Relaxed structures from a DFT study of As on O's site in Dy2O3 (Ia-3)

They can include metastable forms and reference structures, such as a clean host or a free molecule. Learned potentials proposed many of the starting structures, and made any amorphous part.

A periodic cell (AsDy32O47, charge +7), relaxed in DD-RSH-CAM:
80
Lattice="0 0 -10.5989 0 10.5989 0 10.5989 0 0" pbc="T T T"
Dy 5.287 0.033 -10.556
Dy 5.329 5.371 -10.558
Dy 7.97 7.614 -10.569
Dy 7.862 2.434 -10.484
Dy 2.791 3.133 -10.487
Dy 0.001 5.255 -10.513
Dy 2.736 8.309 -10.517
Dy 10.543 10.593 -10.25
O 3.653 1.346 -9.587
O 1.491 6.697 -9.585
O 6.8 3.978 -9.514
O 9.11 9.271 -9.515
O 9.5 1.551 -9.229
O 1.095 3.796 -9.201
O 6.39 6.837 -9.193
O 6.601 1.1 -9.063
O 3.94 4.314 -9.078
O 9.24 6.328 -9.091
O 4.214 9.131 -9.105
O 1.379 9.563 -9.035
Dy 5.303 2.731 -8.252
Dy 10.583 7.877 -8.282
Dy 8.16 0.016 -7.946
Dy 3.014 0.052 -7.883
Dy 7.631 5.314 -7.918
Dy 2.319 5.353 -7.94
Dy 5.363 7.89 -7.653
Dy 0.012 2.713 -7.605
O 9.232 4.243 -6.807
O 3.916 6.453 -6.771
O 6.596 9.536 -6.802
O 1.401 1.122 -6.741
O 4.269 1.549 -6.698
O 6.337 3.825 -6.653
O 1.043 6.838 -6.667
O 9.455 9.05 -6.681
O 9.101 1.325 -6.357
O 1.508 3.97 -6.334
O 6.811 6.691 -6.326
Dy 10.595 10.516 -5.672
O 3.535 9.533 -5.571
Dy 5.469 0.159 -5.361
Dy 2.795 2.44 -5.369
Dy 10.578 5.316 -5.397
Dy 7.948 3.012 -5.316
Dy 5.319 5.33 -5.276
Dy 2.671 7.505 -5.297
Dy 7.86 8.242 -5.313
O 6.857 1.43 -4.183
O 3.844 3.991 -4.227
O 9.082 6.711 -4.205
O 9.592 3.847 -3.976
O 1.103 9.268 -4.009
O 4.256 6.848 -3.872
O 6.395 9.204 -3.877
O 4.028 1.26 -3.844
O 6.704 4.302 -3.829
O 1.406 6.247 -3.811
O 9.387 9.754 -3.586
O 1.044 1.076 -3.467
Dy 3.034 10.144 -3.331
Dy 10.589 7.558 -2.952
Dy 5.375 2.762 -2.931
As 0.147 10.395 -2.78
Dy 7.492 0.039 -2.579
Dy 3.065 5.31 -2.599
Dy 8.223 5.285 -2.625
Dy 10.576 2.92 -2.402
Dy 5.389 7.904 -2.259
O 9.764 0.816 -1.736
O 1.437 4.145 -1.459
O 0.867 9.499 -1.533
O 3.933 9.528 -1.491
O 6.72 6.353 -1.442
O 6.433 1.521 -1.315
O 4.326 3.865 -1.313
O 9.584 6.72 -1.298
O 9.119 3.837 -1.096
O 3.835 6.727 -0.99
O 6.791 9.257 -0.978

A periodic cell (AsDy32O47, charge +6, net moment 1 μB), relaxed in DD-RSH-CAM with forces of up to 0.17 eV/Å left:
80
Lattice="0 0 -10.5989 0 10.5989 0 10.5989 0 0" pbc="T T T"
Dy 5.29 0.026 -10.563
Dy 5.317 5.375 -10.552
Dy 7.976 7.62 -10.567
Dy 7.885 2.429 -10.491
Dy 2.778 3.12 -10.492
Dy 10.59 5.271 -10.527
Dy 2.692 8.306 -10.53
Dy 10.566 10.58 -10.175
O 3.673 1.345 -9.59
O 1.48 6.685 -9.572
O 6.792 3.97 -9.523
O 9.103 9.267 -9.475
O 9.482 1.548 -9.195
O 1.072 3.778 -9.207
O 6.375 6.849 -9.188
O 6.602 1.092 -9.068
O 3.926 4.297 -9.09
O 9.227 6.328 -9.09
O 4.216 9.124 -9.148
O 1.391 9.526 -8.974
Dy 5.29 2.714 -8.261
Dy 10.571 7.871 -8.25
Dy 8.171 0.022 -7.92
Dy 2.302 5.325 -7.94
Dy 7.606 5.314 -7.926
Dy 3.031 0.021 -7.846
Dy 10.593 2.7 -7.584
Dy 5.31 7.908 -7.636
O 1.387 1.09 -6.759
O 9.214 4.254 -6.81
O 3.907 6.402 -6.796
O 6.599 9.534 -6.815
O 4.251 1.573 -6.681
O 6.328 3.817 -6.658
O 1.034 6.802 -6.679
O 9.443 9.042 -6.639
O 9.089 1.331 -6.34
O 1.479 3.959 -6.317
O 6.776 6.68 -6.331
O 3.665 9.46 -5.805
Dy 0.009 10.517 -5.571
Dy 5.486 0.176 -5.388
Dy 10.554 5.338 -5.385
Dy 2.723 2.406 -5.334
Dy 7.941 3.022 -5.316
Dy 5.284 5.306 -5.287
Dy 2.637 7.505 -5.315
Dy 7.833 8.223 -5.338
O 6.877 1.426 -4.173
O 3.817 3.969 -4.217
O 9.064 6.757 -4.209
O 1.309 9.103 -4.201
O 9.532 3.907 -3.98
O 4.027 1.215 -3.864
O 4.253 6.869 -3.882
O 6.422 9.219 -3.873
O 0.873 1.263 -3.781
O 6.673 4.304 -3.821
O 1.381 6.218 -3.801
O 9.599 9.857 -3.443
Dy 3.06 10.069 -3.373
Dy 0.002 7.654 -2.969
Dy 5.368 2.741 -2.934
Dy 7.561 0.03 -2.596
Dy 3.058 5.32 -2.605
Dy 8.219 5.321 -2.633
As 0.338 10.567 -2.596
Dy 10.585 2.993 -2.442
Dy 5.392 7.906 -2.257
O 9.901 0.964 -1.591
O 3.917 9.523 -1.502
O 1.448 4.172 -1.449
O 6.704 6.362 -1.431
O 0.71 9.272 -1.373
O 6.473 1.502 -1.333
O 4.326 3.854 -1.314
O 9.57 6.72 -1.322
O 9.107 3.864 -1.106
O 3.829 6.729 -0.995
O 6.809 9.261 -1.001

A periodic cell (AsDy32O47, charge +6, atomic moments summing to 0.8 μB), relaxed in r2SCAN with forces of up to 0.24 eV/Å left:
80
Lattice="0 0 -10.5989 0 10.5989 0 10.5989 0 0" pbc="T T T"
Dy 5.293 0.027 -10.559
Dy 5.328 5.369 -10.555
Dy 7.974 7.622 -10.566
Dy 7.889 2.42 -10.5
Dy 2.779 3.129 -10.486
Dy 10.592 5.284 -10.528
Dy 2.696 8.297 -10.525
Dy 10.556 10.573 -10.171
O 3.668 1.347 -9.595
O 1.482 6.681 -9.565
O 6.8 3.964 -9.522
O 9.096 9.264 -9.467
O 9.48 1.548 -9.188
O 1.068 3.788 -9.204
O 6.373 6.847 -9.188
O 6.598 1.095 -9.065
O 3.93 4.298 -9.093
O 9.229 6.331 -9.089
O 4.217 9.124 -9.149
O 1.39 9.524 -8.969
Dy 5.292 2.717 -8.256
Dy 10.574 7.871 -8.244
Dy 3.028 0.026 -7.857
Dy 8.168 0.025 -7.916
Dy 2.305 5.321 -7.938
Dy 7.607 5.317 -7.926
Dy 10.594 2.702 -7.588
Dy 5.309 7.91 -7.632
O 1.387 1.088 -6.768
O 9.214 4.254 -6.808
O 3.909 6.396 -6.796
O 6.605 9.532 -6.817
O 4.25 1.571 -6.684
O 6.33 3.819 -6.656
O 1.034 6.789 -6.68
O 9.452 9.047 -6.637
O 9.089 1.333 -6.338
O 1.475 3.958 -6.319
O 6.781 6.686 -6.329
O 3.682 9.436 -5.823
Dy 0.008 10.528 -5.57
Dy 5.481 0.166 -5.397
Dy 10.557 5.329 -5.378
Dy 2.725 2.409 -5.339
Dy 7.941 3.019 -5.31
Dy 5.291 5.307 -5.288
Dy 2.646 7.497 -5.32
Dy 7.843 8.232 -5.333
O 6.864 1.427 -4.182
O 3.82 3.973 -4.223
O 9.064 6.759 -4.208
O 1.324 9.092 -4.221
O 9.526 3.91 -3.98
O 4.032 1.212 -3.872
O 4.254 6.864 -3.879
O 6.415 9.219 -3.873
O 0.893 1.315 -3.811
O 6.672 4.307 -3.821
O 1.384 6.214 -3.804
O 9.555 9.834 -3.461
Dy 3.066 10.06 -3.376
Dy 0.002 7.649 -2.978
Dy 5.367 2.743 -2.939
Dy 7.551 0.03 -2.6
Dy 3.058 5.32 -2.606
Dy 8.22 5.324 -2.633
As 0.331 10.566 -2.595
Dy 10.575 2.999 -2.431
Dy 5.388 7.903 -2.254
O 9.863 0.989 -1.561
O 3.919 9.522 -1.499
O 1.449 4.18 -1.447
O 6.707 6.363 -1.43
O 6.465 1.499 -1.336
O 4.328 3.857 -1.317
O 9.569 6.725 -1.323
O 0.733 9.239 -1.337
O 9.101 3.874 -1.099
O 3.838 6.725 -0.988
O 6.801 9.259 -0.999
